DFT results

Q: What does HSE06@PBE give for HfZrC2O8 [No. 119] (under an applied pressure of 3 GPa)?
A: The computed minimum direct energy gap is 7.000 eV.

Task: estimate the EAM (force field) result for Fe3Co2 [No. 69] ((001) in-plane biaxial strain of +0.75%).
Answer: cell volume per atom 11.6 Å3/atom

Experimentally, InN (P63mc) has a volume of 15.39 Å³/atom (diffraction).
Q: What does GGA-PBEsol give for wurtzite indium nitride?
A: The cell volume per atom is 15.5 Å3/atom.

Task: estimate the WC result for β-silicon nitride (under an applied pressure of 5 GPa).
Answer: hole conductivity effective mass (directional harmonic mean) 0.991 m₀

Task: estimate the rev-vdW-DF2 result for CuInAg [No. 107] (keeping the CuInSn lattice).
Answer: average nearest-neighbor distance 2.844 Å and average Ag-site bond length (13 nearest neighbors) 3.180 Å

Q: What does LDA give for Al3NPSb [No. 156] (+3% uniaxial deformation along [11-20], cell otherwise fixed)?
A: The density of states within about 0.2 eV of the Fermi energy is 0.229 states/eV per atom, the energy relative to the unstrained structure is 5.381 meV per atom and the uniaxial stress (+ tensile, − compressive) is 3.017 GPa.

Q: What does Tersoff (force field) give for 51R-silicon carbide ((0001) in-plane biaxial strain of +3%)?
A: The energy relative to the unstrained structure is 32.26 meV per atom and the mean biaxial stress (tension positive) is 16.10 GPa.

Task: estimate the GGA-PBE result for Sb2AlP2As [No. 156].
Answer: volumetric mass density 3.697 g/cm^3, average nearest-neighbor distance 2.526 Å, unit-cell parameter a 3.883 Å, c 14.02 Å and average Sb-site bond length (4 nearest neighbors) 2.971 Å

Task: estimate the PET-OMAD-S (machine-learned potential) result for Cu2BiSb [P-6m2] (-3% biaxial strain in the (0001) plane).
Answer: cell volume per atom 19.2 Å3/atom

Task: estimate the PET-MAD-S 1.6 (machine-learned potential) result for ZrHfO4 [P-4m2] (-1% biaxial strain in the (001) plane).
Answer: energy relative to the unstrained structure 4.175 meV per atom and mean biaxial stress (tension positive) -6.050 GPa

Q: What does WC give for Ba3PBi [P-6m2]?
A: The computed minimum direct energy gap is 0.472 eV.

Q: What does GGA-PBEsol give for BaCd2P2 [No. 164] ((11-20) in-plane biaxial strain of +1%)?
A: The CBM effective mass is 0.07 m₀.

Q: What does LDA give for Sn3Si5 [No. 156] (keeping the Ge3Si5 lattice)?
A: The density of states within about 0.2 eV of the Fermi energy is 0.113 states/eV per atom.

Q: What does MACE-MPA-0 (machine-learned potential) give for FeCr2Te4 [No. 227] (remark: without LO-TO splitting)?
A: The highest-frequency Γ mode without LO–TO splitting is 241 1/cm.

Q: What does GGA-PBEsol give for RuCo2Cu [No. 12] (+1.2% strain applied along the [010] axis) (remark: not the ground state)?
A: The cell volume per atom is 11.4 Å3/atom.

Q: What does LDA give for InGaAsSb [No. 160] ((0001) in-plane biaxial strain of +2%)?
A: The density of states within about 0.2 eV of the Fermi energy is 0.103 states/eV per atom, the energy relative to the unstrained structure is 6.588 meV per atom and the mean biaxial stress (tension positive) is 1.915 GPa.

Q: What does PET-OMat-S (machine-learned potential) give for Ge2Si3 [No. 160]?
A: The cell volume per atom is 21.6 Å3/atom.

Task: estimate the GGA-PBEsol result for Pb2TiSnO6 [No. 225].
Answer: unit-cell parameter a 7.992 Å, volumetric mass density 8.808 g/cm^3, average nearest-neighbor distance 2.134 Å, minimum first-shell coordination distance d_min of O 1.949 Å and maximum first-shell bond length around oxygen 2.047 Å

Task: estimate the GGA-PBEsol result for Ru5Cu2Al3 [P2/m] (at 10 GPa).
Answer: maximum first-shell bond length around ruthenium 2.940 Å and (V − V0)/V0 -3.930 %

Q: What does LDA give for Ga3AsSb2 [No. 156] ((0001) in-plane biaxial strain of +3%)?
A: The cell volume per atom is 27.0 Å3/atom.

Q: What does WC give for barium hafnium sulfide [No. 99]?
A: The CBM effective mass is 0.21 m₀.

Task: estimate the PBE+D3(BJ) result for FePSe3 [No. 148] (under an applied pressure of 1.5 GPa) (remark: doubtful).
Answer: density of states within about 0.2 eV of the Fermi energy 0.534 states/eV per atom

Task: estimate the SCAN result for LuY [No. 166].
Answer: density of states within about 0.2 eV of the Fermi energy 1.399 states/eV per atom and Fermi velocity averaged over the Fermi surface 3.411 10⁵ m/s

Task: estimate the GGA-PBE result for HfSnO4 [P-3m1] (+2% biaxial strain in the (0001) plane, other dimensions held).
Answer: computed minimum direct energy gap 2.008 eV

Q: What does GGA-PBE give for Na2TaNbO6 [No. 123] (-4.5% strain applied along the [100] axis) (remark: doubtful)?
A: The hole conductivity effective mass (directional harmonic mean) is 1.617 m₀.

Q: What does GGA-PBE give for LiSbSe2 [No. 59]?
A: The cell volume per atom is 23.7 Å3/atom.

Task: estimate the RPBE result for Sc2SeTe2 [No. 187] (remark: doubtful).
Answer: density of states within about 0.2 eV of the Fermi energy 0.044 states/eV per atom

Task: estimate the GGA-PBE result for In5P4As [No. 119] (remark: doubtful: the gap is so narrow that the bands may be inverted).
Answer: CBM effective mass 0.02 m₀

Task: estimate the GGA-PBEsol result for Au2In2SeS3 [No. 5] (remark: doubtful).
Answer: hole conductivity effective mass (directional harmonic mean) 0.931 m₀

Task: estimate the GGA-PBE result for Co4B3 [C2/c] (+3% biaxial strain in the (100) plane).
Answer: density of states within about 0.4 eV of the Fermi energy 0.948 states/eV per atom, spin polarisation of the electronic states near the Fermi level -25.07 %, maximum local spin moment 0.362 μB, energy relative to the unstrained structure 17.78 meV per atom and mean biaxial stress (tension positive) 10.85 GPa

Q: What does GGA-PBE give for CdZnO2 [No. 160] (remark: without LO-TO splitting)?
A: The highest-frequency Γ mode without LO–TO splitting is 513 1/cm.

Task: estimate the GGA-PBEsol result for MgZnO2 [No. 156] (+2% uniaxial deformation along [0001], cell otherwise fixed) (remark: doubtful: the differences between the cells may be largely numerical noise or rounding).
Answer: CBM effective mass 0.25 m₀